Computed values

Within PET-OMAD-S (machine-learned potential), C1 Hf6 N5 (C2/m) is found to have a bulk modulus B0 of 262 GPa.
C2 Ge1 Mn6 Sn1 (P4/mmm) (biaxially strained by -4.5% in the (001) plane, cell otherwise fixed) was studied in PBEsol, where its N(E) within ~0.2 eV of EF equals 0.644 states/eV per atom, its spin polarisation in the vicinity of the Fermi level equals -35.59 %, its largest atomic spin magnetic moment equals 1.002 Bohr magnetons, its energy relative to the unstrained structure equals 99.58 meV per atom and its mean in-plane normal stress in the tension-positive convention equals -36.56 GPa.
Within PBE, S8 Ta1 V1 (P422) (with the lattice vectors of TaNbS8) is found to have an average nearest-neighbour interatomic distance of 2.283 Å and an average nearest-neighbor distance at the 8-coordinate V site of 2.512 Å.
Within revTPSS, an ultrathin sheet of C (strained +1% along both in-plane axes) is found to have a workfunction of 4.24 eV.
Ge2 Ni1 Pt3 Si2 (Pm) was studied in PBEsol, where its N(E) within ~0.4 eV of EF equals 0.288 states/eV per atom.
Experimentally, TaO2 (I41/a) has a volume of 11.31 Å³/atom (diffraction). Within SevenNet-l3i5 (machine-learned potential), rutile TaO2 is found to have a mean atomic volume of 12.0 Å3/atom.
Within PBEsol, Hf2Nb2CrN5 (R3m) (-1.5% biaxial strain in the (0001) plane) is found to have a total magnetic moment per atom of 0.21 μ_B/atom.
Within PET-MAD-S 1.6 (machine-learned potential), ordered HgSe0.5Te0.5 (P3m1) is found to have a heat of formation of -0.22 eV per atom.